Q: What does rev-vdW-DF2 give for Al₂SeS (Cm)?
A: The volume is 23.8 Å³/atom.

Task: estimate the HSE12 result for intermetallic Fe₂Pd (P3̄m1).
Answer: volume 14.0 Å³/atom

Task: estimate the PBEsol result for Hf₂WC₂N (Imm2).
Answer: volume 11.3 Å³/atom

Q: What does PBEsol give for intermetallic MnIr₃Al₂ (P3̄m1)?
A: The volume is 13.4 Å³/atom.

Task: estimate the SG4 result for CuHgAlSe₃ (copper mercury aluminum selenide) (Cm).
Answer: volume 23.5 Å³/atom

Experimentally, C17H15NO4 (P1) at ambient pressure has a volume of 10.02 Å³/atom (293 K, diffraction).
Q: What does HSE06+D3 give for C₁₇H₁₅NO₄ (P1) (at 3 GPa)?
A: The volume is 8.2 Å³/atom.

Task: estimate the MACE-MPA-0 (machine-learned potential) result for Pb₂GeMgTe₄ (Cmmm) (at 4 GPa).
Answer: volume 29.2 Å³/atom

When C2H7NS (Cc) at ambient pressure is measured, the volume is 9.54 Å³/atom (193 K, diffraction).
Task: estimate the PET-OMat-S+D3(BJ) (machine-learned potential) result for C₂H₇NS (Cc) (at 1.5 GPa).
Answer: volume 8.6 Å³/atom

Task: estimate the r²SCAN+rVV10 result for Sn₃PtS₆Se₂ (C2/m).
Answer: volume 22.7 Å³/atom

Experimentally, C12H8N2O4 (P-1) has a volume of 9.78 Å³/atom (298 K, diffraction).
Task: estimate the r²SCAN+D3(BJ) result for C₁₂H₈N₂O₄ (P1̄).
Answer: volume 9.2 Å³/atom

Q: What does PBEsol give for NbMoSiC₃ (P3m1)?
A: The volume is 12.3 Å³/atom.

Q: What does r²SCAN+rVV10 give for TaCo (Pmma)?
A: The volume is 13.8 Å³/atom.

Q: What does PET-OMAD-S (machine-learned potential) give for PdO₂F (C222₁) (-3% (010) biaxial strain)?
A: The volume is 10.9 Å³/atom.

Task: estimate the SevenNet-l3i5 (machine-learned potential) result for intermetallic Ni₂Ru₃ (Immm).
Answer: volume 12.8 Å³/atom

Task: estimate the PET-OMat-S (machine-learned potential) result for Ta₂N (tantalum nitride) (P3̄1m) (+0.75% (0001) biaxial strain).
Answer: volume 13.6 Å³/atom

Task: estimate the PBEsol result for TaV3Co4Ge4 (P-1).
Answer: volume 12.8 Å³/atom

Task: estimate the LDA result for MnCo2PdNi4 (Pmmm) (remark: doubtful).
Answer: volume 10.6 Å³/atom

Task: estimate the LDA result for Sn₄C₂TeSe (P6̄m2) (at 6 GPa).
Answer: volume 18.3 Å³/atom

Experimentally, C4H12I4N2 (P-1) has a volume of 14.74 Å³/atom (295 K, diffraction).
Q: What does vdW-DF-cx give for C₄H₁₂I₄N₂ (P1̄)?
A: The volume is 14.2 Å³/atom.

Task: estimate the SevenNet-l3i5 (machine-learned potential) result for ScAl2GaN4 (Cmmm).
Answer: volume 9.6 Å³/atom

In the lab, C24H18N6 (P-1) at ambient pressure shows a volume of 10.20 Å³/atom (298 K, diffraction).
Task: estimate the PET-OMAD-S+D3(BJ) (machine-learned potential) result for C₂₄H₁₈N₆ (P1̄) (at 1 GPa).
Answer: volume 8.8 Å³/atom

Q: What does PBEsol give for Hf₄NbC₄ (hafnium niobium carbide) (I4/m) (-2% (001) biaxial strain)?
A: The volume is 12.9 Å³/atom.

Q: What does PET-OMat-S+D3(BJ) (machine-learned potential) give for COTe (R3m) (at 2 GPa)?
A: The volume is 21.8 Å³/atom.

Task: estimate the r²SCAN+D3(BJ) result for CI3F (Pnma) (at 6 GPa).
Answer: volume 24.6 Å³/atom